First-principles data

CrFeO3 (space group R-3), Ni substituting for Fe, 1 in 8 | DFT (r2SCAN) | net spin moment of the cell: 14 μB | largest spin moment on one atom: 3.765 μB
ordered Hf0.25Ti0.75NCl (space group Cmm2, No. 35), sheet, 1 monolayer | DFT (LDA) (remark: doubtful: it includes the strain energy of another functional's geometry) | energy of formation: -2.10 eV/atom
ordered In0.75Ga0.25Te0.5Se0.5 (space group P3m1, No. 156), P_Se (next to 3 Ga), 1 out of 8 | DFT (LDA) (remark: doubtful: it includes the strain energy of another functional's geometry) | substitution energy: 1.04 eV
MgPd5P (space group P4/mmm, No. 123), neutral Mg_Pd (12-fold site), pure-element reservoirs, 28-atom supercell | PET-OMAD-S (machine-learned potential) | defect formation energy: -0.08 eV
NaNbO3 (space group R3c), Ta substituting for Nb, 1 in 8 | DFT (LDA) | substitution energy: -0.65 eV
TaMoS4 (space group P-6m2, No. 187) | DFT (LDA) | energy of formation: -1.14 eV/atom
ordered GaAs0.875Sb0.125 (space group Cm, No. 8), Zn_Ga (site 4 of 8), 1 out of 24 | DFT-PBEsol | lattice constant a: 7.010 Å | lattice constant b: 4.048 Å | lattice constant c: 26.71 Å | mean distance from the doped site to its 4 nearest neighbours: 2.438 Å | change in volume per atom: -0.567 %
ordered BaZr0.5Ti0.5O3 (space group P4mm, No. 99) | DFT (r2SCAN) | calculated band gap: 2.86 eV; vs experimental value: BaZr0.5Ti0.5O3 (alloy, Pm-3m): band gap 3.3 eV (diffuse reflectance)
Ga2AlAs3 (space group P3m1, No. 156), Pb_Ga (site 1 of 2), 1 out of 8 | DFT (r2SCAN) | lattice constant a: 4.067 Å | lattice constant c: 9.931 Å | mean distance from the doped site to its 4 nearest neighbours: 2.723 Å | change in volume per atom: 4.014 %
zinc-blende tin monocarbide(110) surface, 9.0 Å slab, dangling bonds saturated with H | DFT-PBEsol | electron affinity: 2.71 eV
alpha-SnO (space group P4/nmm) | DFT-PBE | density of states within about 0.2 eV of the Fermi level: 0.033 states/eV per atom
Ge5SiN8 (space group Pm), Se substituting for N (site 2 of 8), 1 in 16 | DFT-PBEsol (remark: doubtful) | substitution energy: 3.32 eV
W (space group Im-3m), (110) surface, 20.1 Å film | WC (remark: doubtful: it includes the strain energy of another functional's geometry) | surface energy: 3.52 J/m2; vs experimental value: W (Im-3m): mean surface energy 2.9 J/m² (crystal-vapor)
LuF3 (space group P-3m1), (10-10) surface, 6.6 Å film | PET-OMat-S (machine-learned potential) | surface energy: 0.31 J/m2
In4ScAlN6 (space group P3m1, No. 156) | DFT-PBEsol | volume: 14.4 Å³/atom
Sc2AlN3 (space group P-3m1, No. 164), neutral V_Al, calculated in a cell of 24 atoms | DFT-PBE (remark: doubtful) | net spin moment of the cell: 0.333 μB | largest spin moment on one atom: 0.039 μB
IrCo3Ni2 (space group P-3m1, No. 164) | DFT-PBEsol | density of states within about 0.2 eV of the Fermi level: 1.300 states/eV per atom | spin polarisation near the Fermi level: -45.77 % | largest spin moment on one atom: 1.751 μB
ScGaO3 (space group R32, No. 155) | DFT-PBE | volume: 11.1 Å³/atom
Sc6GaAlC2 (space group P4/mmm), neutral Sc vacancy (site 1 of 3), 30-atom cell | DFT-PBEsol | mean outward shift of the defect site's first shell of neighbours: 0.077 Å | largest shift of a host atom: 0.113 Å
cadmium(II) chloride (space group R-3m, No. 166), sheet, 1 monolayer | PET-MAD-S 1.6 (machine-learned potential) (remark: doubtful: it includes the strain energy of another functional's geometry) | energy of formation: -1.37 eV/atom
Nb2O5 (space group Pmmn) | DFT-PBEsol | lattice constant a: 3.821 Å | lattice constant b: 12.89 Å | lattice constant c: 3.952 Å
ordered SnS1.5Se0.5 (space group Pmc2_1, No. 26), sheet, 1 monolayer | HSE06@PBE (remark: doubtful) | ionization energy: 6.92 eV
fluorite cadmium(II) fluoride(110) surface, film thickness 9.4 Å | GLLB-SC | calculated smallest direct gap: 6.483 eV; vs experimental value: bulk CdF2 (Fm-3m): smallest direct gap 8.7 eV
HfVS4 (space group P2/c), sheet, 1 layer | PBE+D3(BJ) | work function: 5.78 eV
ordered Ge1.5Si1.5N4 (space group P31c, No. 159), neutral V_N (next to 3 Si), calculated in a cell of 28 atoms | DFT (r2SCAN) (remark: doubtful) | net spin moment of the cell: 1 μB
BiSbSTe2, As_Te (next to 3 Sb) in a sheet, with 7.14% arsenic | DFT-PBEsol | calculated widest gap near the Fermi level: 0.712 eV | calculated gap between filled and empty levels: 0.000 eV
TiSn2Se6 (space group C2/m) | PBE+D3(BJ) | lattice constant a: 13.41 Å | lattice constant b: 3.733 Å | lattice constant c: 8.764 Å | density: 5.855 g/cm³ | mean distance to the nearest neighbour: 2.638 Å | β of the conventional cell: 101.0 °
ordered Mg0.5Zn0.5S0.5Se0.5 (space group P3m1, No. 156) | HSE06@PBE | calculated widest gap near the Fermi level: 2.899 eV | calculated gap between filled and empty levels: 2.899 eV
orthorhombic germanium monoselenide, sheet, 1 monolayer | DFT (LDA) | cleavage energy: 0.43 J/m2
IrCoSi4(11-20) surface (space group R-3m, No. 166), film thickness 3.9 Å | DFT-PBE | work function: 4.84 eV
SiC (space group P63/mmc), (10-10) surface, 7.5 Å film | DFT-PBE | mean distance to the nearest neighbour: 1.997 Å | distance between the film's outermost nuclei: 6.431 Å | shortest distance between two atoms: 1.972 Å
TiGeSi(001) surface (space group C2/c, No. 15), film thickness 4.3 Å | DFT-PBE | density of states within about 0.2 eV of the Fermi level: 0.751 states/eV per atom